Simulation summary

When CaNiSi2 [Cmcm] is calculated with PBEsol, the elastic Debye temperature is 495.6 K. We ran HISS on a (110) slab of rocksalt SrS (d$_{slab}$ = 10.6 Å) (remark: doubtful: it includes the strain energy of another functional's geometry) and found that its surface energy is 0.9 J/m². We ran PBEsol on Mn$_{3}$Co$_{2}$Te$_{6}$ [R-3, #148] and found that its net magnetic moment is 0.8 μB per atom. When CuZnBi [Cmcm, #63] is calculated with r²SCAN+D3(BJ), the volume is 20 Å³ per atom. We ran HSE06 on La$_{2}$YNi [Pnma, #62] and found that its calculated gap between filled and empty levels is 0.000 eV. When a substitutional Al impurity at the Ge site in Ni$_{5}$Ge$_{3}$ [P6$_{3}$/mcm, #193] (1 of 12 replaced) is calculated with SOGGA (remark: doubtful: it includes the strain energy of another functional's geometry), the substitution energy is -0.4 eV. When a substitutional Ga impurity at the Sn site in Ag$_{3}$SnSe$_{3}$ [R-3, #148] (1 of 4 replaced) is calculated with HSE06 (remark: doubtful: the cells may differ in a second way, such as a distortion that only some of them made, so their differences needn't come from the stated change), the substitution energy is -0.3 eV. We ran GAM on a (010) slab of VHf$_{2}$NbC$_{4}$ [C2/m, #12] (d$_{slab}$ = 6.3 Å) and found that its density of states within about 0.2 eV of the Fermi level is 0.354 states/eV per atom. When a (001) thin film of Mg$_{2}$Pd$_{2}$Ga$_{3}$ (slab thickness of about 12 Å, indexed in the ordered cell, Ga atoms nearest the surface replaced with Zn) is calculated with r²SCAN (remark: doubtful), the density of states within about 0.2 eV of the Fermi level is 0.314 states/eV per atom. When a substitutional Zr impurity at the Y site in YRh$_{2}$GaSi [P4/nmm, #129] (1 of 8 replaced) is calculated with PET-OMat-S (machine-learned potential), the substitution energy is 0.9 eV. When a neutral Sn vacancy (next to 9 Mg and 3 Sn) in Mg4Sn3 [Immm] (35-atom cell) is calculated with r²SCAN, the density of states within about 0.4 eV of the Fermi level is 0.383 states/eV per atom. When a substitutional Ga impurity at the Zn site in Ti$_{2}$Pt$_{3}$Zn$_{2}$ [R-3m, #166] (1 of 8 replaced) is calculated with LDA (remark: doubtful: it includes the strain energy of another functional's geometry), the substitution energy is -0.1 eV. When a substitutional Pt impurity at the Au site in LaAuCu$_{4}$ [F-43m, #216] (1 of 4 replaced) is calculated with PET-OMat-S (machine-learned potential), the substitution energy is -0.3 eV. We ran r²SCAN on a substitutional Mg impurity at the In site (site 1 of 3) in Sc$_{2}$In$_{3}$GaN$_{6}$ [P3m1, #156] (1 of 9 replaced) (remark: doubtful) and found that its substitution energy is -1.1 eV. When the (100) surface of Zr8Au [I4/mmm] (9.5 Å film) is calculated with PBEsol, the calculated band gap is 0.0 eV. We ran HISS on a (10-10) slab of BaMo$_{3}$Se$_{3}$ [P6$_{3}$/m, #176] (d$_{slab}$ = 7.7 Å) (remark: doubtful: it includes the strain energy of another functional's geometry) and found that its surface energy is 0.4 J/m². We ran PBEsol on a neutral vacant Ta site in TaWN [P3m1, #156] (simulation box of 27 atoms) and found that its density of states within about 0.4 eV of the Fermi level is 0.450 states/eV per atom. We ran HSE06 on Ca$_{4}$Mg$_{6}$Zn$_{3}$In [P1, #1] and found that its formation energy is -0.2 eV per atom. When a (001) slab of CsAuTe$_{2}$Se [C2/c, #15] (d$_{slab}$ = 11.4 Å) is calculated with PBEsol, the surface energy is 0.1 J/m². We ran r²SCAN+D3(BJ)-ATM on a substitutional Be impurity at the Si site in β-Sr$_{2}$SiO$_{4}$ [P2$_{1}$/c, #14] (1 of 4 replaced) and found that its net spin moment of the cell is 2 μB and its largest spin moment on one atom is 0.516 μB. We ran PET-MAD-S 1.6 (machine-learned potential) on ordered Mo$_{0.75}$W$_{0.25}$Te$_{2}$ [Pm, #6] (remark: doubtful: it includes the strain energy of another functional's geometry) and found that its formation energy is -0.2 eV per atom. When a (100) slab of NbPtPd$_{4}$ [Cmmm, #65] (d$_{slab}$ = 5.9 Å) is calculated with HSE06, the work function is 4.6 eV. When a (100) slab of CaRhGa$_{3}$ [I4mm, #107] (d$_{slab}$ = 12.6 Å) is calculated with r²SCAN+rVV10 (remark: doubtful: the cell's symmetry or starting geometry may have kept it from a lower structure), the work function is 3.8 eV. When a neutral H interstitial in Ga8Te4SeS3 [Pm] (32-atom cell, from the pure elements) is calculated with LDA (remark: doubtful: it includes the strain energy of another functional's geometry), the formation energy is 1.0 eV. When a substitutional Ta impurity at the Ru site in Ru$_{2}$Al$_{3}$ [I4/mmm, #139] (1 of 10 replaced) is calculated with r²SCAN+SOC, the density of states within about 0.4 eV of the Fermi level is 0.259 states/eV per atom. When a neutral Fe interstitial in ThFe2Si2 [I4/mmm] (25-atom cell, from the pure elements) is calculated with SevenNet-l3i5 (machine-learned potential), the formation energy is 1.8 eV. When Pd4Co3NiGe4 [I-42m] is calculated with MS-PBEl, the net magnetic moment is 0.2 μB per atom. When GeAsF$_{5}$ [P1, #1] is calculated with LDA (remark: doubtful: it includes the strain energy of another functional's geometry), the formation energy is -2.2 eV per atom. When a (001) thin film of Ru$_{2}$Co$_{3}$ (film thickness ~13 Å, {110}-oriented with respect to the parent cubic axes) is calculated with v2-sregTM, the net magnetic moment is 1.1 μB per atom. When Zn0.75Mg0.25S (alloy, P63mc) is measured, the band gap is 3.95 eV (film, 300 K, optical transmission). We ran HSE06 on the (010) surface of MgZn3S4 [Cm] (5.8 Å film) and found that its calculated smallest direct gap is 3.941 eV. When a neutral S-on-Ge antisite defect in Sc$_{6}$Ge$_{2}$PS$_{3}$ [C2/m, #12] (simulation box of 36 atoms) is calculated with r²SCAN+SOC, the density of states within about 0.4 eV of the Fermi level is 0.290 states/eV per atom. We ran PBEsol on a (101) slab of CeRuSiH [P4/nmm, #129] (d$_{slab}$ = 10.7 Å) and found that its work function is 2.8 eV.